Cs5CuO2Te (space group P4/mmm), at 1.5 GPa by PBEsol (remark: without LO-TO splitting) → maximum zone-center phonon frequency (no LO-TO splitting) 632 cm-1
SnAgSc2 (space group #225) by PBEsol → lowest optical phonon frequency at Γ (imaginary shown as negative) 85.83 cm-1, electron MFP at 300 K 2.023 nm
AgRh2Si (space group P4/mmm) by PBEsol → directionally averaged resistivity–mean free path product 10.62 10⁻¹⁶ Ω m², ρ_0λ within the basal plane 9.252 10⁻¹⁶ Ω m², (ρλ)_c 15.10 10⁻¹⁶ Ω m², VRH Poisson's ratio 0.327, polycrystalline P-wave velocity 5.437 km s⁻¹, transverse acoustic velocity v_T in polycrystalline form 2.758 km s⁻¹
MoW2Ta (space group #71), at 4 GPa by PET-OMAD-S (machine-learned potential) → volume per atom 15.8 Å3/atom
Hf2TiTaN (space group P4/mmm) by HSE06 → volume per atom 16.5 Å3/atom
OsSe2 (space group Pa-3) by r2SCAN → electronic density of states near the Fermi level (within about 0.4 eV) 0.406 states/eV per atom, arithmetic mean of the Voigt and Reuss shear moduli 118.2 GPa, Young's modulus (Voigt–Reuss–Hill average) 289.1 GPa, elastic tensor component C11 383.0 GPa, elastic tensor component C12 68.95 GPa, elastic tensor component C44 97.69 GPa
CdZn5MgS7 (space group #8) by r2SCAN → formation enthalpy -1.06 eV/atom
zinc oxide (space group #160) by LDA → calculated direct band gap 0.980 eV; vs experiment: ZnO (P63mc): band gap = 3.2 eV (bulk)
Ni6TiP4 (space group #187) by r2SCAN → ρ_calc 6.849 g/cm^3, average distance from each atom to its closest neighbor 2.265 Å, unit cell dimension a 6.593 Å, lattice constant c 3.374 Å, mean distance between the titanium site and the 12 closest atoms 2.744 Å
AlRbCl6 (space group #1) by PBEsol → formation enthalpy -1.38 eV/atom
GaAlAsSb (space group P3m1) by TASK → calculated electronic band gap 0.44 eV
cubic lanthanum oxyfluoride (space group #216) by optB88-vdW → calculated direct band gap 4.832 eV
B-tantalum pentoxide, ε_biax = -1% in the (001) plane by PET-OMAD-S (machine-learned potential) → volume per atom 11.8 Å3/atom; vs experiment: unstrained Ta2O5 (Pmmm): volume = 12.73 Å³/atom (diffraction)
GaYO3 (space group #54) by r2SCAN+D3(BJ)-ATM → ε_s 20.0
WPt (space group Pmma) by LAK (remark: doubtful: the average over energy may be far from the value at the Fermi level itself, and can even change the other way) → electronic density of states near the Fermi level (within about 0.2 eV) 0.537 states/eV per atom
Mg3ZnS3Se (space group #160), ε_biax = +1.5% in the (11-20) plane by r2SCAN (remark: without LO-TO splitting) → maximum zone-center phonon frequency (no LO-TO splitting) 389 cm-1
CuPt-ordered In0.5Al0.5P by DSH → calculated direct band gap 2.443 eV; vs experiment: In0.5Al0.5P (alloy, F-43m): smallest direct gap = 2.69 eV (film, 5 K)
MgMnC2O6 (space group R-3), -1% biaxial strain in the (10-10) plane by SOGGA11 → magnetic moment 0.50 μB per atom
cesium potassium antimonide (space group #225), ε_biax = -1% in the (001) plane by r2SCAN → elastic strain energy 0.718 meV/atom, average in-plane normal stress (+ tensile, − compressive) -0.261 GPa
PtVTi2 (space group #123), cell parameters taken from Hf2VPt by r2SCAN+SOC → electronic density of states near the Fermi level (within about 0.2 eV) 1.172 states/eV per atom, mean carrier speed at the Fermi energy 3.031 10⁵ m/s
KIrSe2 (space group R-3m) by HSE06 → volume per atom 22.9 Å3/atom
θ-alumina, -0.5% axial strain in the [010] direction by rigid-ion Morse (force field) → elastic strain energy 0.210 meV/atom, uniaxial stress (+ tensile, − compressive) -1.570 GPa
BiSeO (space group I4/mmm), +1% uniaxial strain along [001] by HSE06 → calculated electronic band gap 1.18 eV
K2CuBr (space group Cmcm) by r2SCAN (remark: without LO-TO splitting) → maximum zone-center phonon frequency (no LO-TO splitting) 232 cm-1
K2LiIrCl6 (space group I4/m) by HSE06 → formation enthalpy -1.50 eV/atom
RuV (space group #65) by HSE06 (remark: without LO-TO splitting) → maximum zone-center phonon frequency (no LO-TO splitting) 286 cm-1
La2YScO6 (space group P-6m2) by vdW-DF3-opt2 → transverse acoustic velocity v_T in polycrystalline form 2.864 km s⁻¹, Debye temperature derived from elastic moduli 355.8 K
GaAlBSb3 (space group Imm2) by HSE06 → volume per atom 25.1 Å3/atom
Sc2CH2 (space group #164), ε_biax = +1% in the (0001) plane by rMS-RPBEl → volume per atom 11.2 Å3/atom
Cu3Zn5 (space group #123) by PET-OMAD-S (machine-learned potential) (remark: doubtful: it relaxed to a cell whose proportions differ from the given one's by over 8%; without LO-TO splitting) → maximum zone-center phonon frequency (no LO-TO splitting) 232 cm-1
MgSr4S5 (space group #139) by SOGGA11 → formation enthalpy -1.73 eV/atom
InAl2Ca2 (space group #71) by r2SCAN → formation enthalpy -0.32 eV/atom